Simulation summary

| formula | space group | system | theory | result | experimental value |
|---|---|---|---|---|---|
| ordered In0.5Ga0.5Se0.25S0.75 | Pm, No. 6 | - | DFT (r2SCAN) | volume 29.3 Å³ per atom | - |
| RbLiHfF6 | P312, No. 149 | - | PET-MAD-S 1.6 (machine-learned potential) | lowest optical phonon at the zone centre (negative if imaginary) 64.75 cm⁻¹ | - |
| CO2 | P42/mnm | at 2 GPa | PET-MAD-S 1.6+D3(BJ) (machine-learned potential) | volume 12.3 Å³ per atom | CO2 (Pa-3) at ambient pressure: volume 14.82 Å³/atom (150 K, diffraction) |
| Pd2Ag2Zn | I4/mmm, No. 139 | - | hybrid DFT (HSE06) | lowest optical phonon at the zone centre (negative if imaginary) 82.93 cm⁻¹ | - |